DFT results

According to DFT-HSE06, MgPb2SnSe4 [C2/m] (at 3 GPa) has a length of lattice vector a of 13.84 Å, a b-axis lattice constant of 4.135 Å, a c-axis lattice parameter of 7.207 Å, a density of 7.149 g/cm³ and a mean distance to the closest neighbouring atom of 2.834 Å.
At the DFT-r2SCAN level, hexagonal zinc telluride [P6_3mc] (under biaxial strain of -1.2% in the (0001) plane) shows a length of lattice vector a of 4.261 Å, a c-axis lattice parameter of 7.145 Å, a density of 5.704 g/cm³, a mean distance to the closest neighbouring atom of 2.629 Å, a shortest Zn–neighbor distance in the first coordination shell of 2.629 Å and a largest Zn–ligand distance in the first coordination shell of 2.646 Å. As measured, unstrained ZnTe (wurtzite, P63mc) has a = 4.31, c = 7.09 Å (298 K). As measured, unstrained ZnTe (zincblende, F-43m) has a density of 5.636 g/cm³.
According to HSE06+D3, Mg2H2O3 [P-3m1] (-2% uniaxial strain parallel to [11-20]) has a length of lattice vector a of 3.036 Å, a c-axis lattice parameter of 7.312 Å, a density of 2.843 g/cm³, a mean distance to the closest neighbouring atom of 1.428 Å, a shortest O–neighbor distance in the first coordination shell of 0.957 Å and a largest O–ligand distance in the first coordination shell of 2.151 Å.
At the DFT-HSE06 level, MgHgZn2Te4 [P3m1] (-3% biaxial strain in the (0001) plane) shows a length of lattice vector a of 4.330 Å, a c-axis lattice parameter of 15.01 Å, a density of 5.901 g/cm³, a mean distance to the closest neighbouring atom of 2.680 Å, a shortest Te–neighbor distance in the first coordination shell of 2.652 Å and a largest Te–ligand distance in the first coordination shell of 2.798 Å.
According to DFT-r2SCAN, Be5Se2Te3 [I-4m2] has a length of lattice vector a of 3.875 Å, a c-axis lattice parameter of 27.23 Å, a density of 4.759 g/cm³, a mean distance to the closest neighbouring atom of 2.356 Å, a shortest Be–neighbor distance in the first coordination shell of 2.293 Å and a largest Be–ligand distance in the first coordination shell of 2.424 Å.
At the DFT-r2SCAN level, TaNb2Al [P4/mmm] shows a length of lattice vector a of 3.395 Å, a c-axis lattice parameter of 6.046 Å, a density of 9.384 g/cm³ and a mean distance to the closest neighbouring atom of 2.828 Å.
According to DFT-HSE06, CdSnPAs [I2_12_12_1] has a length of lattice vector a of 6.004 Å, a b-axis lattice constant of 6.063 Å, a c-axis lattice parameter of 11.82 Å, a density of 5.204 g/cm³, a mean distance to the closest neighbouring atom of 2.566 Å and an average distance between Cd and its 4 nearest neighbours of 2.622 Å.
According to DFT-r2SCAN, stannite-type Cu2HgGeS4 has a length of lattice vector a of 5.507 Å, a c-axis lattice parameter of 10.49 Å, a density of 5.515 g/cm³, a mean distance to the closest neighbouring atom of 2.304 Å, a shortest Hg–neighbor distance in the first coordination shell of 2.567 Å and a largest Hg–ligand distance in the first coordination shell of 2.567 Å. Experiment gives it a = 5.49 Å and a density of 5.5339 g/cm³ (tetragonal, low-temperature modification, X-ray density).
At the DFT-r2SCAN level, Ti2Au3 [P4/nmm] shows a length of lattice vector a of 3.389 Å, a c-axis lattice parameter of 14.67 Å, a density of 13.53 g/cm³ and a mean distance to the closest neighbouring atom of 2.771 Å.
At the DFT-r2SCAN level, LaRu2Si2N [I4/mmm] (+3% uniaxial strain parallel to [110]) shows a length of lattice vector a of 4.162 Å, a c-axis lattice parameter of 11.25 Å, a density of 7.016 g/cm³, a mean distance to the closest neighbouring atom of 2.129 Å, a shortest Si–neighbor distance in the first coordination shell of 1.730 Å and a largest Si–ligand distance in the first coordination shell of 1.730 Å.
At the DFT-PBEsol level, K2Li2SeTe [P4mm] shows a length of lattice vector a of 4.615 Å, a c-axis lattice parameter of 7.445 Å, a density of 3.128 g/cm³ and a mean distance to the closest neighbouring atom of 2.922 Å.
According to DFT-r2SCAN, Sr3MgN [Pm-3m] has a length of lattice vector a of 5.359 Å, a density of 3.249 g/cm³ and a mean distance to the closest neighbouring atom of 2.902 Å.
At the DFT-r2SCAN level, V4AlC2P [P-6m2] shows a length of lattice vector a of 2.975 Å, a c-axis lattice parameter of 11.96 Å, a density of 5.177 g/cm³ and a mean distance to the closest neighbouring atom of 2.162 Å.
At the DFT-r2SCAN level, Ca2Zn3 [Immm] shows a length of lattice vector a of 4.438 Å, a b-axis lattice constant of 5.319 Å, a c-axis lattice parameter of 9.490 Å, a density of 4.096 g/cm³ and a mean distance to the closest neighbouring atom of 2.820 Å.
At the DFT-r2SCAN level, K2BaSrI6 [R3] shows a length of lattice vector a of 8.751 Å, a c-axis lattice parameter of 22.90 Å, a density of 3.492 g/cm³, a mean distance to the closest neighbouring atom of 3.354 Å and an average distance between K and its 6 nearest neighbours of 3.559 Å.
At the DFT-r2SCAN level, In5N2PAs2 [R3m] (+1.6% biaxial strain in the (0001) plane) shows a length of lattice vector a of 4.024 Å, a c-axis lattice parameter of 48.85 Å, a density of 5.695 g/cm³, a mean distance to the closest neighbouring atom of 2.375 Å, a shortest As–neighbor distance in the first coordination shell of 2.560 Å and a largest As–ligand distance in the first coordination shell of 2.651 Å.